{"compound": "(01-1)-oriented Li3CuGa2Al2Ge8N16 surface", "space_group": "P1", "method": "r2SCAN meta-GGA", "remark": "may be polar", "surface energy σ [J/m2]": 1.80}
{"compound": "LaPd11Ag24", "space_group": "Cm", "method": "r2SCAN meta-GGA", "magnetic moment [Bohr magnetons per atom]": 0.00}
{"compound": "NaGdI4", "space_group": "P2/m", "method": "PBEsol ΔSCF, scaled to measurement", "estimated E_abs (Ce³⁺, lowest 4f→5d) [eV]": 3.05}
{"compound": "La12OCl34", "space_group": "Pm", "method": "HSE06 hybrid DFT", "calculated band gap [eV]": 5.59}
{"compound": "OsTe2", "space_group": "Pa-3", "method": "r2SCANh", "volume per atom [Å^3/atom]": 22.0, "measured": "volume 21.81 Å³/atom (diffraction)"}
{"compound": "PoO(TeO3)", "space_group": "P212121", "method": "HSE06 hybrid DFT", "calculated min. direct gap [eV]": 3.36}
{"compound": "NdCo2Si2", "space_group": "I4/mmm", "method": "r2SCAN meta-GGA", "volume per atom [Å^3/atom]": 15.3, "measured": "volume 15.54 Å³/atom (diffraction)"}
{"compound": "Ho2Zn(SO4)2(TeO3)2", "space_group": "P-1", "method": "r2SCAN meta-GGA", "theoretical density [g/cc]": 5.52, "E_hull (compound itself excluded from the hull) [meV per atom]": -18}
{"compound": "Sc6MoO12", "space_group": "R-3", "method": "HSE06 hybrid DFT", "calculated band gap [eV]": 3.96}
{"compound": "BiCu2O4", "space_group": "I41/a", "method": "r2SCAN+U+rVV10", "rigidity modulus [GPa]": 50, "E [GPa]": 135}
{"compound": "MgPtCd", "space_group": "F-43m", "method": "r2SCAN meta-GGA", "volume per atom [Å^3/atom]": 20.9}
{"compound": "YCuMg2W4O16", "space_group": "P2/c", "method": "HSE06 hybrid DFT", "calculated band gap [eV]": 2.44}
{"compound": "Zn2ZrTiN4", "space_group": "P1", "method": "HSEsol", "calculated band gap [eV]": 2.59}
{"compound": "Y2MnIr5B2", "space_group": "P4/mbm", "system": "(111) surface", "method": "r2SCAN meta-GGA", "surface energy σ [J/m2]": 2.11}
{"compound": "Ga5(As4O13)(AsO4)3", "space_group": "P3", "method": "HSE06 hybrid DFT", "calculated min. direct gap [eV]": 4.52, "calculated band-gap energy (incl. SOC) [eV]": 4.47}
{"compound": "(100)-oriented NbMo2O6 surface", "space_group": "P42/mnm", "method": "r2SCAN meta-GGA", "surface energy σ [J/m2]": 1.26}
{"compound": "(311)-oriented full-Heusler Ru2TiSi surface", "method": "r2SCAN meta-GGA", "surface energy σ [J/m2]": 3.14}
{"compound": "Au3Ti10N9", "space_group": "R-3m", "method": "r2SCAN meta-GGA", "calculated band gap [eV]": 0.00}
{"compound": "KSn2Ge3", "space_group": "C2/m", "method": "r2SCAN meta-GGA", "rigidity modulus [GPa]": 25, "E [GPa]": 62}
{"compound": "RbZrAsSe", "space_group": "R3m", "method": "HSE06 hybrid DFT", "calculated band gap [eV]": 1.03}
{"compound": "MgNi5P2", "space_group": "Immm", "method": "r2SCAN meta-GGA", "calculated band gap [eV]": 0.00}
{"compound": "TaReSi4", "space_group": "P6422", "method": "r2SCAN meta-GGA", "calculated band gap [eV]": 0.35}
{"compound": "ordered BeTe0.5Se0.5", "space_group": "Pna21", "method": "r2SCAN meta-GGA", "bulk modulus K [GPa]": 68}
{"compound": "BiCuS2", "space_group": "Pnma", "method": "the study of doping limits (r2SCAN, against HSE06's band edges)", "p-type pinning energy relative to the VBM [eV]": -0.02, "n-type Fermi-level pinning position below the conduction band edge [eV]": 0.29}